wüstite (iron(II) oxide), I4/mmm before relaxation; DFT-r2SCAN (remark: doubtful: it includes the strain energy of another functional's geometry); formation energy per atom: -1.26 eV/atom; vs observed: formation enthalpy = -272 kJ/mol, or -1.41 eV/atom (powder, tabulated thermochemical value)
Mg-Pd-Zn compound Mg2PdZn (P4/mmm), -3% uniaxial deformation along [110]; DFT (LDA); average volume per atom: 15.6 Å³ per atom
ZrTiN2Cl2 (Pmm2); DFT (LDA) (remark: without LO-TO splitting); highest optical phonon frequency at Γ: 710 cm-1
gallium aluminum arsenide Ga2AlAs3 (P3m1), -1.6% isotropic strain within the (10-10) plane; DFT-HSE06; theoretical direct gap E_g,dir: 1.408 eV